Simulation summary

NiCu4Al2 (space group R3m), +0.75% biaxial strain in the (0001) plane / EAM (force field) (remark: doubtful: it relaxed to a cell whose proportions differ from the given one's by over 8%) / volume 13.3 Å³ per atom
Sb2RuFeO6 (space group C2/m) / DFT-PBE / volume 12.8 Å³ per atom
SrPb₂Si₂ (space group P3̄m1) / DFT-PBEsol / volume 27.9 Å³ per atom
Cd₂SSe (space group Cm), Cm chemical order, 50% hetero-pairs / DFT-r2SCAN / volume 27.2 Å³ per atom
Hg₂MgSe₂Te (space group Immm) / DFT-PBEsol / volume 23.8 Å³ per atom
Si₅CGe₄ (space group R3m), +2% strain applied along the [11̄00] axis / DFT-r2SCAN / volume 19.4 Å³ per atom
tetragonal BaTiO3 (space group P4mm) / MACE-MPA-0 (machine-learned potential) / volume 13.4 Å³ per atom; vs measured: volume 12.85 Å³/atom (diffraction)
BaCa₂PAs (space group P4mm), (100) plane strained biaxially by -1.6% / SevenNet-l3i5 (machine-learned potential) / volume 36.5 Å³ per atom
KTaO₃ (space group Pnma) / DFT-r2SCAN / volume 15.2 Å³ per atom; vs measured: KTaO3 (Pm-3m): volume 12.69 Å³/atom (298 K, diffraction)
Ge₃Si₇ (space group R3m) / MACE-MPA-0 (machine-learned potential) / volume 21.2 Å³ per atom
AgPd2Sb (space group R-3m), at 4.5 GPa / DFT-r2SCAN / volume 16.9 Å³ per atom
TiNiGe (space group Pnma), at 6 GPa / DFT (LDA) / volume 12.8 Å³ per atom